Computed values

A-type lanthana, -3% (112̄0) biaxial strain / DFT-HSE06 / theoretical band-gap energy 5.18 eV; vs experiment: unstrained La2O3 (P-3m1): band gap 5.9 eV
SiO2 (Ima2), at 4 GPa / DFT-PBEsol / longest O bond length in the first coordination shell 1.624 angstrom / ΔV/V0 -12.24 %
TaTi3Si3Ge (Pm) / DFT-PBEsol / volume per atom 14.9 A^3/atom
Fe-Co-Pt compound FeCoPt (P3m1), using the FeCoNi cell parameters / DFT-r2SCAN / N(E) within ~0.2 eV of EF 0.863 states/eV per atom / average Fermi velocity 3.521 10⁵ m/s / spin polarization near the Fermi level -69.56 % / largest local spin magnetic moment μ_spin 2.710 μ_B
AuLi₂AsO₄ (P4̄2m) / DFT-r2SCAN (remark: doubtful: it includes the strain energy of another functional's geometry) / ΔHf -1.42 eV per atom
TaSbO5 (Pm) / DFT-PBE (remark: without LO-TO splitting) / highest Γ-point phonon frequency 859 cm^-1
Ti₂SSe₃ (P3̄m1), P3̄m1 atomic arrangement with 25% mixed pairs / vdW-DF-C09 / ΔHf -1.35 eV per atom
HfTiSi₂C₄ (P3m1), +3% (0001) biaxial strain / DFT-PBE / perpendicular strain ε⊥ along the (0001) normal -1.589 %
cesium potassium chloride (CsKCl₂) (R3̄m), +0.5% (0001) biaxial strain / DFT-PBEsol / strain-induced change in total energy 0.059 meV atom⁻¹ / average in-plane stress (tensile positive) 0.101 GPa
Si2CGe (Pmm2) / DFT (LDA) / min. optical phonon freq. at Γ (imag. as negative) 163.8 cm^-1
erniggliite (Tl₂As₂SnS₆) / PET-MAD-S 1.6 (machine-learned potential) / VRH shear modulus G 14.65 GPa / polycrystalline Young's modulus (Hill) 37.79 GPa / C11 75.68 GPa / C12 34.31 GPa / C13 13.48 GPa / C33 31.58 GPa
NaMgGaO3 (C2/c) / HSE06+D3(BJ)-ATM / theoretical lowest direct band-gap energy E_dir 4.109 eV
A-type gadolinia, uniaxial strain ε = -3% along [112̄0] / rigid-ion Morse (force field) / strain-induced change in total energy -6.310 meV atom⁻¹ / stress along the uniaxial loading direction (positive for tension) 3.789 GPa
gallium aluminum nitride (GaAl₂N₃) (Cm), Cm atomic arrangement with 44% mixed pairs / DFT-PBE / theoretical band-gap energy 3.15 eV; vs experiment: GaAl2N3 (alloy, P63mc): band gap 4.87 eV (film, optical transmittance and reflectance)
HfO2 (P42/nmc) / DFT-r2SCAN / volume per atom 11.1 A^3/atom; vs experiment: HfO2 (P21/c): volume 11.53 Å³/atom (diffraction)
ZrPCl (P4̄m2), pressure: 2 GPa / vdW-DF-cx / conduction-band effective mass 0.20 m_0
niobium tungsten titanium oxide (NbWTi₂O₈) (Immm) / DFT (LDA) / N(E) within ~0.4 eV of EF 0.495 states/eV per atom
In3GaSb4 (P-43m) / DFT-PBE (remark: without LO-TO splitting) / highest Γ-point phonon frequency 183 cm^-1
NaBH₈O₇ (P1̄) / PBE+D3(BJ) (remark: doubtful) / hole effective mass (harmonic mean over directions) 9.335 m_0
tetragonal tungsten(VI) oxide (P4/nmm) / DFT-PBE / ΔHf -2.12 eV per atom; vs experiment: WO3 (P21/c): formation enthalpy -842.9 kJ/mol
SnMgO2, sheet / GLLB-SC / conduction-band effective mass 0.74 m_0
Ge₄SiC₃ (P3m1) / GFN1-xTB (tight binding) / volume per atom 16.2 A^3/atom
HfZrN2 (P3m1) / revPBE / volume per atom 12.1 A^3/atom
tin scandium telluride (SnSc₂Te₄) (R3̄m) / rVV10 / C13 19.22 GPa / C33 49.35 GPa / C44 14.03 GPa / Voigt-Reuss-Hill Poisson ratio ν_VRH 0.276